Computed values

Task: estimate the HSE06@PBE result for Sb2Se2Te [R-3m] (+3% biaxial strain in the (0001) plane, other dimensions held).
Answer: calculated minimum direct energy gap 0.566 eV

Task: estimate the DFT-r2SCAN result for 3R-WS₂.
Answer: calculated minimum direct energy gap 2.050 eV
In the lab, WS2 (R3m) shows a smallest direct gap of 2.06 eV (3R, 77 K, A exciton transition energy, exciton binding not added).

Q: What does LDA (VWN) give for rhombohedral GeSi₂N₄ [R3m, No. 160]?
A: The calculated minimum direct energy gap is 2.502 eV.

Task: estimate the RPBE result for orthorhombic InGaSeTe [Fmmm, No. 69] (+2.25% (001) biaxial strain) (remark: doubtful: the gap is so narrow that the bands may be crossed or inverted).
Answer: calculated minimum direct energy gap 0.133 eV

Task: estimate the DFT-HSE06 result for monoclinic TiGe₃O₈ [C2/m, No. 12] (with the lattice vectors of TiSi₃O₈).
Answer: calculated minimum direct energy gap 4.285 eV

Q: What does DFT (LDA) give for w-BN (under biaxial strain of +1.5% in the (10-10) plane, other dimensions fixed)?
A: The calculated minimum direct energy gap is 8.113 eV.
As measured, BN (hexagonal (layered), P63/mmc) has a smallest direct gap of 6.42 eV (film, 300 K, photocurrent excitation spectroscopy).

Q: What does DFT-r2SCAN give for SrHfO3 [Pm-3m] (at 20 GPa) (remark: doubtful)?
A: The calculated minimum direct energy gap is 4.692 eV.
Experimentally, SrHfO3 (Pnma) has a band gap of 6.1 eV (film, spectroscopic ellipsometry).

Q: What does DFT-r2SCAN give for trigonal Hf₂TiS₆ [P-3m1, No. 164] (with the lattice vectors of Hf₂TiSe₆)?
A: The calculated minimum direct energy gap is 0.854 eV.